TiSiGe (F222), (110) surface, 6.3 Å film by MACE-MPA-0 (machine-learned potential) -> surface energy γ 1.60 J/m2
MoTaS2Se2 (#187), Cu_i[0], 24-site supercell, all Δμ = 0 relative to the elemental phases by PET-MAD-S 1.6 (machine-learned potential) (remark: doubtful: it includes the strain energy of another functional's geometry) -> formation energy E_f 0.37 eV
ZnMn (#221) by GGA-PBEsol -> volume per atom 12.7 Å³/atom [lab value: volume 14.47 Å³/atom (diffraction)]
AlGa2B3N3As3 (P-62m) by PBEsol+D3(BJ) -> volume per atom 15.0 Å³/atom
MnP-type nickel monosilicide by optB88-vdW -> formation energy -0.43 eV/atom [lab value: formation enthalpy -86.3 kJ/mol]
ordered AlP0.4As0.6 (#8), V_Al[0] (site 2 of 5), 30-site supercell, all Δμ = 0 relative to the elemental phases by GGA-PBE (remark: doubtful: it includes the strain energy of another functional's geometry) -> formation energy E_f 4.18 eV
NiCoRu (#11) by MACE-MPA-0 (machine-learned potential) (remark: without LO-TO splitting) -> highest optical phonon frequency at Γ 207 cm^-1
PdPtGeSi (#31) by GGA-PBEsol -> mean density of states in a window of roughly ±0.4 eV centred on E_F 0.277 states/eV per atom
NiAl3 (P21/m), (010) surface, 8.6 Å film by GGA-PBEsol -> theoretical bandgap 0.00 eV [lab value: bulk NiAl3 (Pnma): band gap 0 eV (metallic, no gap)]
Ge4H, 2D form, Br substituted for the outermost H atoms by r²SCAN -> ionization energy 5.73 eV
Ag4Br3Cl (Pm-3m) by GGA-PBEsol (remark: doubtful: it includes the strain energy of another functional's geometry) -> excess enthalpy over a mechanical mixture of Fm-3m AgBr and Fm-3m AgCl 4.193 meV/atom
MgCdS2O8 (Amm2) by r²SCAN (remark: doubtful: the cell and its end members may not have kept one structure) -> excess enthalpy over a mechanical mixture of Cmcm MgSO4 and Cmcm CdSO4 29.78 meV/atom
MgZnSiGeO6 (R3) by rigid-ion Morse (force field) -> elastic modulus C44 59.38 GPa, Γ-point frequency of the computational cell's topmost phonon branch 893.8 cm^-1, excess enthalpy over a mechanical mixture of R3 MgZnSi2O6 and R3 MgZnGe2O6 6.721 meV/atom, ν_H 0.305, polycrystalline P-wave velocity 7.840 km/s, shear sound speed (polycrystalline) 4.153 km/s
α-lead(II) oxide (#129) by PBE0@PBE -> theoretical bandgap 2.70 eV [lab value: band gap 1.92 eV (α-PbO litharge, tetragonal)]
MoTiGe2Si2 (#22) by GGA-PBE -> lattice parameter along the a axis 4.829 Å, b lattice parameter 8.517 Å, length of lattice vector c 8.662 Å, calculated density 6.436 g/cm3, average distance from each atom to its closest neighbor 2.562 Å, closest atom–atom distance 2.543 Å
Ni8Ge5Si3 (Pm), Bi substituting for Ge (site 5 of 5), 1 in 10 by r²SCAN (remark: doubtful: it includes the strain energy of another functional's geometry) -> substitution energy E_sub 1.88 eV
zinc-blende BP (F-43m) by HSEsol -> theoretical max. energy gap near E_F 1.910 eV, theoretical gap between the highest occupied and lowest unoccupied levels 1.910 eV [lab value: band gap 2.0 eV (zinc blende)]
Sc4Y2O9 (R3), neutral Sc vacancy (5-fold site), 60-atom cell, from the pure elements by MACE-MPA-0 (machine-learned potential) -> formation energy E_f 9.83 eV
TaNbAsP (Imm2) by GGA-PBE -> mean density of states in a window of roughly ±0.2 eV centred on E_F 0.133 states/eV per atom
Pb4SnS2Te3 (R-3m), (11-20) surface, 6.6 Å film by BLYP (remark: doubtful: it includes the strain energy of another functional's geometry) -> surface energy γ 0.37 J/m2
Al4CuRu (100) surface (#129), 8.3 Å thick layer by r²SCAN+SOC -> work function Φ 4.17 eV
VTa2Si6 (001) surface (#21), 19.6 Å thick layer by GGA-PBE -> theoretical bandgap 0.00 eV
NbGeCSi (P3m1) by GGA-PBEsol -> volume per atom 16.1 Å³/atom
In3PbAl8 (P-3m1) by LDA -> mean density of states in a window of roughly ±0.4 eV centred on E_F 0.425 states/eV per atom
GaIn2As2Sb (#44) by r²SCAN -> formation energy -0.34 eV/atom
Nb (Im-3m), (111) surface, 6.6 Å film by rev-vdW-DF2 -> mean density of states in a window of roughly ±0.2 eV centred on E_F 0.942 states/eV per atom
InZnGaO4 (#160), P_O (next to 1 Ga and 3 In), substituted fraction x = 1/16 by r²SCAN -> substitution energy E_sub 6.89 eV
Zr2Hf2CN3 (11-20) surface (#160), 8.1 Å thick layer by GGA-PBEsol -> work function Φ 3.10 eV
Y2AlSi2 (Immm), (100) surface, 6.1 Å film by GGA-PBEsol -> surface energy γ 1.58 J/m2
rock-salt YSb (Fm-3m), neutral Sb vacancy, 32-atom cell by LAK -> mean density of states in a window of roughly ±0.4 eV centred on E_F 0.200 states/eV per atom
In2AlSc3N6 (#25) by SevenNet-l3i5 (machine-learned potential) -> volume per atom 11.6 Å³/atom
manganese sulfide (MnS) (#119) by revPBE -> largest local spin magnetic moment μ_spin 4.374 μ_B [lab value: MnS (α, Fm-3m): ordered moment 5 μB (for Mn, 4.2 K)]